crystal  space group  case  observed  functional  remark  calculated energy band gap [eV]
TiO2  P42/nmc  on the lattice of HfO2  unstrained TiO2 (phase not stated): band gap 3.0 eV (298 K)  DFT (PBE)  -  1.75
TlScS2  P63/mmc  -  band gap 1.51 eV (optical)  RPBE  -  1.07
anatase hafnium(IV) oxide  -  (001) plane strained biaxially by -0.5%  unstrained HfO2 (phase not stated): band gap 5.68 eV  GW (G0W0@PBEsol)  -  6.52
W2MoO9 (tungsten molybdenum oxide)  Cmmm, No. 65  -  -  MS2  -  0.36
Ga2CS  P3m1, No. 156  -  -  DFT (LDA)  -  1.08
SrMgVO4 (strontium magnesium vanadium oxide)  I4mm, No. 107  pressure: 15 GPa  -  DFT (PBEsol)  -  0.00
Ti6ZnSb (titanium zinc antimonide)  P-6m2, No. 187  pressure: 7.5 GPa  -  DFT (PBEsol)  -  0.00
InGaO3 (indium gallium oxide)  Pm-3m, No. 221  -  InGaO3 (β-Ga2O3 type, C2/m): band gap 3.3 eV (approximate)  revTPSS  -  0.00
Bi3SbTe6  -  2D form, ε_biax = +3.2% in plane  -  HSE06@PBE  -  0.97
PbZnSSe  R3m  on the lattice of CdZnSSe  -  DFT (PBEsol)  doubtful: the gap is so narrow that the bands may be crossed or inverted  0.09
wurtzite boron monoarsenide  P63mc, No. 186  (0001) plane strained biaxially by -1.2%  unstrained BAs (zincblende, F-43m): band gap 1.82 eV  GW (G0W0@PBE)  -  1.77
Ge2InSbTe5  Cm, No. 8  -  -  DFT (r2SCAN)  -  0.25